{"compound": "ZrRh₂Au", "space_group": "P4/mmm, no. 123", "method": "r2SCAN meta-GGA", "bulk modulus [GPa]": 210}
{"compound": "wolframite-type MgWO4", "space_group": "P2/c", "experiment": "bulk modulus = 144 GPa (single crystal, high-pressure single-crystal diffraction of Macavei and Schulz)", "method": "r²SCAN+rVV10", "bulk modulus [GPa]": 155}
{"compound": "Sb₂Te₂S", "space_group": "R3̄m, no. 166", "method": "r²SCAN+rVV10", "bulk modulus [GPa]": 32}
{"compound": "Sc₃GaO", "space_group": "Pm3̄m, no. 221", "method": "r²SCAN+rVV10", "bulk modulus [GPa]": 115}
{"compound": "Sr₆Y₃Cu₈FeO₂₂", "space_group": "Pmm2, no. 25", "method": "r²SCAN+U", "bulk modulus [GPa]": 136}
{"compound": "Mn₃(AsO₄)₂", "space_group": "I4̄, no. 82", "method": "r²SCAN+U", "bulk modulus [GPa]": 111}
{"compound": "Na3NbO4", "space_group": "Pmn21", "method": "r²SCAN+U", "bulk modulus [GPa]": 45}
{"compound": "MgPdAl", "space_group": "Pnma, no. 62", "method": "r²SCAN+rVV10", "bulk modulus [GPa]": 93}
{"compound": "CaTa2Ru3", "space_group": "P4/mmm", "method": "r2SCAN meta-GGA", "bulk modulus [GPa]": 152}
{"compound": "Ti₄Co₂₅", "space_group": "I4̄3m, no. 217", "method": "r2SCAN meta-GGA", "bulk modulus [GPa]": 203}
{"compound": "CaCuAs", "space_group": "P6₃/mmc, no. 194", "method": "r2SCAN meta-GGA", "bulk modulus [GPa]": 71}
{"compound": "Nd₂Mg₇", "space_group": "R3̄m, no. 166", "method": "r²SCAN+rVV10", "bulk modulus [GPa]": 41}
{"compound": "Ti3GeO8", "space_group": "Immm", "method": "r²SCAN+rVV10", "bulk modulus [GPa]": 244}
{"compound": "HgIn₄Te₃", "space_group": "P2/c, no. 13", "method": "r²SCAN+rVV10", "bulk modulus [GPa]": 40}
{"compound": "anti-Ruddlesden-Popper Ca₄Sb₂O", "space_group": "I4/mmm, no. 139", "method": "r2SCAN meta-GGA", "bulk modulus [GPa]": 54}
{"compound": "Sc₃IrAl₃Si₂", "space_group": "P6̄2m, no. 189", "method": "r2SCAN meta-GGA", "bulk modulus [GPa]": 120}